| Formula | Space group | System | Theory | Remark | Maximum zone-center phonon frequency (no LO-TO splitting) [1/cm] | expt. |
|---|---|---|---|---|---|---|
| BMn3 | Cmcm, No. 63 | - | PBE | doubtful; without LO-TO splitting | 641 | - |
| CdO | Fm-3m | at 3 GPa | PET-OMat-S (machine-learned potential) | without LO-TO splitting | 251 | CdO (rocksalt, Fm-3m) at ambient pressure: highest zone-centre phonon 262 cm⁻¹ (infrared measurements) |
| CdMgO3Zn | P3m1, No. 156 | biaxially strained by +2% in the (11-20) plane | PBEsol | without LO-TO splitting | 512 | - |
| In2TeSe | - | sheet | PBEsol | without LO-TO splitting | 212 | - |
| ScTe2Tl | R-3m, No. 166 | - | PBE | without LO-TO splitting | 221 | - |
| antifluorite Cu2Te | - | - | PBE | without LO-TO splitting | 104 | - |
| CuPt-ordered InGaAs2 | R3m | +2% biaxial strain in the (0001) plane | PBE+D3(BJ) | without LO-TO splitting | 246 | - |
| zincblende CdSe | F-43m, No. 216 | under 8 GPa pressure | PBEsol+D3(BJ) | without LO-TO splitting | 225 | CdSe (zincblende, F-43m) at ambient pressure: zone-centre TO phonon 169 cm⁻¹ (300 K) |
| As2B3P | Imm2, No. 44 | biaxially strained by +0.8% in the (100) plane | r2SCAN | without LO-TO splitting | 762 | - |
| Ba2O6RuTi | P4/mmm, No. 123 | - | MACE-MPA-0 (machine-learned potential) | without LO-TO splitting | 609 | - |
| As2O2Sr2Zn3 | I4/mmm, No. 139 | - | PBEsol | without LO-TO splitting | 479 | - |
| ordered AlSe0.5S0.5 | R3m, No. 160 | - | PBE+D3(BJ) | without LO-TO splitting | 478 | - |
| AlFeLa2O6 | P4/mmm, No. 123 | - | PET-OMat-S (machine-learned potential) | without LO-TO splitting | 680 | - |
| InAl2AsSb2 | P3m1 | - | LDA | without LO-TO splitting | 333 | - |
| rock-salt ZrN | Fm-3m | - | PBE | without LO-TO splitting | 477 | - |
| AlAs2In3P2 | Pmm2, No. 25 | - | r2SCAN | without LO-TO splitting | 377 | - |